crystal  space group  case  theory  remark  result  lab value
SrMgSi$_3$  I$\bar{4}$m2  -  PBEsol  -  (ρλ)_c 19.38 10⁻¹⁶ Ω m²  -
A15 Cr$_3$Ge  -  (111)-plane biaxial strain: -1.5%  r2SCAN  without LO-TO splitting  highest optical phonon frequency at Γ 343 cm⁻¹  -
RbCo2P2  I4/mmm  on the lattice of CsCo2P2  SevenNet-0 (machine-learned potential)  -  lowest zone-center optical phonon frequency (negative if imaginary) 50.05 cm⁻¹  -
InGa$_4$PSb$_4$  I$\bar{4}$  -  PBEsol  -  B$_0$ 54 GPa  -
Sc$_4$TiVNi$_6$  C2/m  P = 15 GPa  HSE06  -  D(E) averaged from about 0.4 eV below to about 0.4 eV above E$_F$ 0.427 states/eV per atom  -
Pt2Al  Cmc21  -  EAM (force field)  doubtful: it relaxed to a cell whose proportions differ from the given one's by over 8%  cell volume per atom 15.5 Å³ per atom  -
La$_6$IrO$_{12}$  R$\bar{3}$  uniaxial ε_[0001] = +2.4%, ε$_⊥$ = 0  r2SCAN+D3(BJ)-ATM  -  theoretical bandgap energy 1.12 eV  -
Co$_2$NiAl  P4/mmm  P = 3 GPa  WC  -  magnetic moment 0.70 Bohr magnetons per atom  -
Al$_2$SSe$_2$  Cm  -  SevenNet-0 (machine-learned potential)  -  cell volume per atom 24.7 Å³ per atom  -
ZrV$_2$S$_2$Se$_4$  C2/m  -  r2SCAN+rVV10  -  magnetic moment 0.24 Bohr magnetons per atom  -
ScIrFeGa  F$\bar{4}$3m  -  PBEsol  -  B$_0$ 184 GPa  -
Rh$_2$NiCu$_4$  I4/mmm  -  r2SCAN  -  ρ 9.169 g/cc; average nearest-neighbor distance 2.481 Å; lattice parameter along the a axis 5.798 Å; unit cell dimension c 5.589 Å; mean distance d$_{avg}$ of the 6 nearest atoms from the Cu site 2.481 Å  -
Ca$_5$Te$_3$SSe  Cm  -  HSE06  -  cell volume per atom 29.2 Å³ per atom  -
TiNbSiGe  Pmm2  -  PBEsol  -  cell volume per atom 15.5 Å³ per atom  -
rhombohedral barium titanate  -  -  TPSS  -  cell volume per atom 12.9 Å³ per atom  volume = 12.84 Å³/atom (diffraction)
Ir$_6$Zn$_3$Al$_2$Ga  Immm  shear strain of +3.6% between the [001] and [010] directions  r2SCAN+SOC  -  D(E) averaged from about 0.4 eV below to about 0.4 eV above E$_F$ 0.309 states/eV per atom  -
SnSi$_7$  R3m  -  HSE06  -  theoretical E$_g$^dir 1.079 eV  -
Ti$_2$Ni  I4/mmm  (001)-plane biaxial strain: +2.4%  EAM (force field)  -  elastic strain energy 2.161 meV/atom; average in-plane normal stress (+ tensile, − compressive) 1.005 GPa  -
MgCd5S4Te2  Cm  -  r2SCAN  -  cell volume per atom 28.0 Å³ per atom  -
monoclinic zirconia  -  P = 5 GPa  PET-OMAD-S (machine-learned potential)  -  cell volume per atom 11.2 Å³ per atom  ZrO2 (P21/c) at ambient pressure: volume = 11.70 Å³/atom (diffraction)
In$_3$AlN$_3$P  P3m1  -  PBEsol  -  D(E) averaged from about 0.2 eV below to about 0.2 eV above E$_F$ 0.096 states/eV per atom  -
Cs$_2$KRbPt$_2$C$_4$  Cm  -  PBEsol  -  B$_0$ 39 GPa  -
PbAg$_2$Se$_2$  P$\bar{3}$m1  -  revTPSS  -  cell volume per atom 24.2 Å³ per atom  -
GaAl$_4$P$_5$  I$\bar{4}$m2  -  PET-OMAD-S+D3(BJ) (machine-learned potential)  without LO-TO splitting  highest optical phonon frequency at Γ 485 cm⁻¹  -